Computed values

Calculations on In6P5As (C222) (under biaxial strain of +2.4% in the (001) plane, other dimensions fixed) with r2SCAN+D3(BJ) yield a calculated band gap of 0.52 eV.
Calculations on TaWN2 (Pmm2) (ε_biax = +1% in the (010) plane) with PBEsol yield a lowest optical phonon frequency at Γ (imaginary shown as negative) of 131.6 cm⁻¹.
With LDA, we obtain for TlSe-type TlS a V/N of 24.2 Å³ per atom. Experimentally, it has a volume of 25.76 Å³/atom (diffraction).
With PET-MAD-S 1.6 (machine-learned potential), we obtain for Sn7Si (Cm) (ε_biax = +1.5% in the (001) plane) a V/N of 34.0 Å³ per atom.
With PBEsol, we obtain for BaTiO3 (Amm2) (ε_biax = -1.6% in the (001) plane) a maximum first-shell Ba–neighbour separation r_max of 2.952 Å and a strain perpendicular to the (001) plane of 0.898 %.
Calculations on Ga2NAs (R3m) with PBE yield an electronic DOS in a window of about ±0.2 eV centered on the Fermi energy of 0.091 states/eV per atom.
Calculations on Sn2GeSi (Pmm2) (under biaxial strain of +3% in the (001) plane, other dimensions fixed) with r2SCAN+D3(BJ) (remark: doubtful) yield an electronic DOS in a window of about ±0.2 eV centered on the Fermi energy of 0.044 states/eV per atom.
With PBEsol, we obtain for beta′-AgZn (Pm-3m) (+2% biaxial strain in the (001) plane, other dimensions held) an electronic DOS in a window of about ±0.2 eV centered on the Fermi energy of 0.250 states/eV per atom and an avg. Fermi velocity v_F of 14.00 10⁵ m/s.
With PBEsol, we obtain for SrCd4S5 (R-3m) (pressure: 3 GPa) a calculated E_g (direct) of 0.787 eV.
Calculations on HfCoNiSi2 (C2) with PET-OMat-S (machine-learned potential) yield a V/N of 13.4 Å³ per atom.
Calculations on MgHgTe2 (Fd-3m) with r2SCAN yield a crystallographic density D_x of 7.187 g/cm^3, a mean nearest-neighbour distance of 3.003 Å and a unit cell dimension a of 12.11 Å.
Calculations on LuNbO2Se2 (P-4m2) (pressure: 8 GPa) with LDA yield an electronic DOS in a window of about ±0.2 eV centered on the Fermi energy of 0.260 states/eV per atom.
Calculations on T-La2CuO4 (I4/mmm) with PBE yield a V/N of 13.7 Å³ per atom. In experiments on La2CuO4 (Cmce), the volume is 13.63 Å³/atom (diffraction).
Calculations on LiZnPS4 (I-4) (ε_biax = -4.5% in the (001) plane) with PBEsol yield a calculated E_g (direct) of 2.780 eV.
Calculations on SnZnSi2O6 (C2/c) with PBEsol yield a V/N of 13.4 Å³ per atom.
With LDA, we obtain for WO3 (P4/nmm) (-0.8% biaxial strain in the (001) plane) a lowest optical phonon frequency at Γ (imaginary shown as negative) of -116.3 cm⁻¹.
With PBEsol, we obtain for wurtzite MgTe (starting from the wurtzite structure) (remark: without LO-TO splitting) a highest Γ-point phonon frequency of 261 cm⁻¹.
Calculations on S (P3221) (-3% uniaxial strain along [1-100]) with PET-MAD-S 1.6+D3(BJ) (machine-learned potential) (remark: without LO-TO splitting) yield a highest Γ-point phonon frequency of 457 cm⁻¹. Experiment gives unstrained S (Fddd) a highest zone-centre phonon of 477 cm⁻¹ (the highest of the modes with A_g symmetry, below 20 K, by vibrational spectroscopy).
With LDA, we obtain for RuCoAl2 (P4/mmm) an electronic DOS in a window of about ±0.2 eV centered on the Fermi energy of 0.577 states/eV per atom and an avg. Fermi velocity v_F of 4.141 10⁵ m/s.
With r2SCAN, we obtain for TaSi (Cmmm) (remark: without LO-TO splitting) a highest Γ-point phonon frequency of 400 cm⁻¹.
With r2SCAN, we obtain for Ag6GaSb (Pmm2) (-2.25% uniaxial strain along [100], other dimensions held) a calculated band gap of 0.00 eV.
Calculations on CuAc4HgGe2 (R-3m) (fixed LiAc4HgGe2 cell) with r2SCAN yield a mean nearest-neighbour distance of 3.342 Å and an average Cu-site bond length (14 nearest neighbors) of 3.625 Å.
Calculations on α-Pt2Si (uniaxially strained by +1.5% along [001], zero transverse strain) with rSCAN yield an electronic DOS in a window of about ±0.2 eV centered on the Fermi energy of 0.235 states/eV per atom and an avg. Fermi velocity v_F of 11.35 10⁵ m/s.
Calculations on a freestanding sheet of CoNiO4 with rVV10+U yield a maximum spin magnetic moment on a single atom of 1.186 Bohr magnetons.